We ran r2SCAN on the (110) surface of Ni2ZnGa (space group P4/mmm) (8.1 Å film) and found that its average DOS within approximately ±0.2 eV of the Fermi level is 0.507 states/eV per atom.

We ran PW91 on the (001) Ti surface (space group Fm-3m) (12.3 Å thick film) and found that its average DOS within approximately ±0.2 eV of the Fermi level is 2.128 states/eV per atom.

When the (100) Y2AlSi2 surface (space group Immm) (8.1 Å thick film) is calculated with PBE (remark: doubtful), the average DOS within approximately ±0.2 eV of the Fermi level is 0.628 states/eV per atom.

We ran r2SCAN+rVV10 on In3NPAs (space group P3m1) and found that its average DOS within approximately ±0.2 eV of the Fermi level is 0.101 states/eV per atom.

When the (10-10) ScCuSi surface (space group P-62m) (11.0 Å thick film) is calculated with PBEsol, the average DOS within approximately ±0.2 eV of the Fermi level is 0.318 states/eV per atom.

When NiFe (space group R-3m) is calculated with PBE, the average DOS within approximately ±0.2 eV of the Fermi level is 0.910 states/eV per atom, the mean magnitude of the group velocity on the Fermi surface is 3.446 10⁵ m/s, the spin polarisation in the vicinity of the Fermi level is -61.77 % and the maximum atom-resolved spin moment is 2.551 μ_B. When NiFe (alloy, Fm-3m) is measured, the ordered moment is 2.6 μB (for Fe, neutron diffuse scattering).

We ran LDA on the (010) surface of HfTiGe2 (space group Amm2) (5.7 Å film) and found that its average DOS within approximately ±0.2 eV of the Fermi level is 0.888 states/eV per atom.

We ran PBEsol on the (11-20) surface of SnC (space group P3m1) (5.3 Å film) and found that its average DOS within approximately ±0.2 eV of the Fermi level is 0.420 states/eV per atom.

When the (0001) hcp Sc surface (space group P63/mmc) (7.6 Å thick film) is calculated with rSCAN, the average DOS within approximately ±0.2 eV of the Fermi level is 2.372 states/eV per atom.

We ran LDA on the (0001) hcp Ge surface (10.0 Å thick film) and found that its average DOS within approximately ±0.2 eV of the Fermi level is 0.479 states/eV per atom.

When the (001) Pd3B surface (space group Pnma) (9.7 Å thick film) is calculated with r2SCAN+rVV10, the average DOS within approximately ±0.2 eV of the Fermi level is 0.365 states/eV per atom.

When an isolated sheet of HfZrTaSe6 (space group P312) (1-layer) is calculated with rev-vdW-DF2, the average DOS within approximately ±0.2 eV of the Fermi level is 0.400 states/eV per atom.

We ran PBE+D3(BJ) on orthorhombic Cu2GeSe3 and found that its average DOS within approximately ±0.2 eV of the Fermi level is 0.145 states/eV per atom.

We ran r2SCAN on NbO (space group Pm-3m) and found that its average DOS within approximately ±0.2 eV of the Fermi level is 0.329 states/eV per atom.

When the (001) CrB-type MoB surface (6.1 Å thick film) is calculated with r2SCAN, the average DOS within approximately ±0.2 eV of the Fermi level is 0.625 states/eV per atom.

We ran PBE on the (100) MnAs surface (space group Pnma) (8.1 Å thick film) and found that its average DOS within approximately ±0.2 eV of the Fermi level is 0.559 states/eV per atom, its spin polarisation in the vicinity of the Fermi level is -17.67 % and its maximum atom-resolved spin moment is 3.457 μ_B.